Calculations on Cd2PbO4 (space group Pbam) with r²SCAN yield an atomic volume of 13.5 Å³/atom. Calculations on cubic rubidium cadmium fluoride (space group Pm-3m) with LDA (remark: doubtful) yield a harmonic mean of the directional hole effective masses of 1.050 m_e. Calculations on wurtzite cadmium oxide (space group P6_3mc) (-2% uniaxial strain along [11-20]) with PBEsol yield an atomic volume of 16.2 Å³/atom. When unstrained CdO (Fm-3m) is measured, the volume is 12.94 Å³/atom (diffraction). With PBEsol, we obtain for Ti4W5 intermetallic (space group I4/mmm) an atomic volume of 15.8 Å³/atom. With LDA, we obtain for Hf2MnCo3 intermetallic (space group R-3m) (-1.5% biaxial strain in the (0001) plane) (remark: doubtful) an atomic volume of 12.5 Å³/atom. Calculations on Co2PtNi intermetallic (space group P4/mmm) with PBEsol yield a DOS within ~0.2 eV of EF of 1.048 states/eV per atom, a mean Fermi velocity ⟨vF⟩ of 3.285 10⁵ m/s, a spin polarization near EF of -62.65 % and a maximum local spin moment of 1.758 Bohr magnetons. Calculations on Hf3Br2Cl4 (space group P3m1) with rev-vdW-DF2 yield an atomic volume of 22.1 Å³/atom. Calculations on TiCu7 (space group P-6m2) with PBEsol yield a DOS within ~0.2 eV of EF of 0.535 states/eV per atom.